According to DFT (r2SCAN), Li2MgZnN2 (R3m) has a reciprocal of the direction-averaged inverse hole effective mass of 0.513 m_e. At the DFT (PBEsol) level, neutral yttrium on the manganese site in Mn₂Y₃Ge₇ (No. 10) (24 atoms/cell) shows an electronic DOS in a window of about ±0.4 eV centered on the Fermi energy of 0.524 states/eV per atom, a near-EF spin polarization of -4.45 %, a net spin magnetic moment per cell of 1.671 μB and a maximum spin magnetic moment on a single atom of 1.625 μB. At the SevenNet-l3i5 (machine-learned potential) level, the ordered In₀.₇₅Ga₀.₂₅P₀.₂₅Sb₀.₇₅(010) surface (No. 8) (6.6 Å thick) shows a surface energy γ of 0.39 J/m². At the AM05 level, CdZn₂PbSSe₃ (No. 25) shows a calculated bandgap of 0.93 eV. At the DFT (r2SCAN) level, Cu2ZnGeSe3Te (Cm) shows a V/N of 23.1 A^3/atom. According to r2SCAN+rVV10, Cu₆Ni (No. 2) has a V/N of 11.1 A^3/atom. According to DFT (LDA), the GaRh₂Mn(110) surface (No. 225) (10.6 Å thick) has an electronic DOS in a window of about ±0.2 eV centered on the Fermi energy of 0.845 states/eV per atom, a near-EF spin polarization of 47.36 % and a maximum spin magnetic moment on a single atom of 3.951 μB. At the DFT (r2SCAN) level, Al₂AgCo₂ (No. 160) (remark: doubtful: the run may have ended in a false, metastable or unconverged electronic or spin state) shows an electronic DOS in a window of about ±0.4 eV centered on the Fermi energy of 0.591 states/eV per atom and a near-EF spin polarization of -43.00 %. At the DFT (LDA) level, selenium incorporated on the iodine sublattice in Cd₂As₃I (No. 15) (25% Se doping) shows a calculated maximum bandgap in the neighbourhood of the Fermi energy of 0.617 eV and a calculated energy separation between the highest filled and lowest empty states of 0.000 eV. At the DFT (r2SCAN) level, Ga substituting for Sn (7-fold site) in Pd2NiSn4 (R-3m) (1 in 16) shows an electronic DOS in a window of about ±0.4 eV centered on the Fermi energy of 0.354 states/eV per atom. At the DFT (PBEsol) level, a neutral vacancy on the selenium sublattice (site 1 of 3) in Cs₂GeSe₄ (No. 2) (28 atoms/cell) shows a calculated maximum bandgap in the neighbourhood of the Fermi energy of 1.559 eV and a calculated energy separation between the highest filled and lowest empty states of 1.559 eV. According to DFT (r2SCAN), the La₂MgCa(110) surface (No. 123) (8.5 Å thick) has a mean distance to the closest neighbouring atom of 3.401 Å, a film thickness t from the outermost nuclear positions of 5.922 Å and a shortest interatomic distance of 3.206 Å. At the optPBE-vdW level, the (11-20) surface of BiGaO3 (R-3) (10.3 Å film) shows an ionisation energy of 6.22 eV. According to MS1, gallium incorporated on the tin sublattice (site 2 of 4) in ordered Sn₀.₄Ge₀.₂Si₀.₄ (No. 1) (substitution level 1/12) (remark: doubtful: it includes the strain energy of another functional's geometry) has a substitution energy of 0.12 eV. At the DFT (r2SCAN) level, copper incorporated on the gold sublattice (next to 11 Au and 1 Ir) in Au₈Ir (No. 139) (4.17% Cu doping) shows an electronic DOS in a window of about ±0.4 eV centered on the Fermi energy of 0.522 states/eV per atom. According to r2SCAN+D4, the ordered LiBaP₀.₅Sb₀.₅(112̄0) surface (No. 187) (4.7 Å thick) (remark: doubtful: it includes the strain energy of another functional's geometry) has a surface energy γ of 0.59 J/m². At the HISS+SOC level, the Hf₂S(112̄0) surface (No. 164) (6.8 Å thick) shows a vacuum work function of 3.24 eV. According to PET-OMat-S (machine-learned potential), Al₂AuZr₂ (No. 127) (remark: without LO-TO splitting) has a highest Γ-point phonon frequency of 386 cm-1. At the DFT (r2SCAN) level, the Bi₂Mg(001) surface (No. 12) (8.6 Å thick) (remark: doubtful) shows an electronic DOS in a window of about ±0.2 eV centered on the Fermi energy of 0.441 states/eV per atom. According to hybrid DFT (HSE06), the ordered In₀.₆Al₀.₄Sb(100) surface (No. 119) (4.5 Å thick) has a calculated bandgap of 1.57 eV. When BaS (Fm-3m) is measured, the volume is 32.58 Å³/atom (diffraction). According to MACE-MPA-0 (machine-learned potential), BaS (No. 216) has a V/N of 43.1 A^3/atom. According to WC, a neutral vacancy on the calcium sublattice in PdCaO₃ (No. 63) (30 atoms/cell) has a calculated maximum bandgap in the neighbourhood of the Fermi energy of 0.485 eV and a calculated energy separation between the highest filled and lowest empty states of 0.000 eV. At the hybrid DFT (HSE06) level, lanthanum incorporated on the yttrium sublattice in TaYN₂ (No. 194) (substitution level 1/8) shows an electronic DOS in a window of about ±0.4 eV centered on the Fermi energy of 0.034 states/eV per atom. According to PET-MAD-S 1.6 (machine-learned potential), the LiNaTe(010) surface (No. 62) (6.8 Å thick) has a surface energy γ of 0.44 J/m². According to DFT (PBEsol), the NiNaO₂(100) surface (No. 59) (7.0 Å thick) (remark: doubtful) has a surface energy γ of 2.15 J/m². According to DFT (r2SCAN), a neutral bismuth self-interstitial in Bi₈Pd₃Pt (No. 148) (24 atoms/cell) (remark: doubtful: the cells may differ in a second way, such as a distortion that only some of them made, so their differences needn't come from the stated change) has an electronic DOS in a window of about ±0.4 eV centered on the Fermi energy of 0.457 states/eV per atom. According to DFT (PBEsol), a neutral vacancy on the germanium sublattice (site 2 of 3) in ordered Sn₀.₅Ge₀.₅Se (No. 156) (pure-element reservoirs, 36-atom supercell) (remark: doubtful) has a formation energy of 0.57 eV. At the PET-OMat-S (machine-learned potential) level, indium incorporated on the silicon sublattice in TiHf₂SiO₈ (No. 119) (substitution level 1/4) shows a substitution energy of 6.18 eV. At the DFT (r2SCAN) level, the (010) surface of Hf4O (Fdd2) (13.9 Å film) shows a surface energy γ of 2.65 J/m². According to DFT (PBEsol), phosphorus incorporated on the antimony sublattice (site 4 of 5) in Al₆AsSb₅ (No. 8) (substitution level 1/30) has a calculated maximum bandgap in the neighbourhood of the Fermi energy of 0.890 eV and a calculated energy separation between the highest filled and lowest empty states of 0.890 eV. At the DFT (r2SCAN) level, In substituting for Si in Gd2Si2O7 (C2/m) (1 in 6) shows a calculated maximum bandgap in the neighbourhood of the Fermi energy of 4.092 eV and a calculated energy separation between the highest filled and lowest empty states of 0.483 eV. According to hybrid DFT (HSE06), the (11-20) surface of AlB3P2As2 (P3m1) (8.4 Å film) (remark: doubtful: it includes the strain energy of another functional's geometry) has a surface energy γ of 0.58 J/m².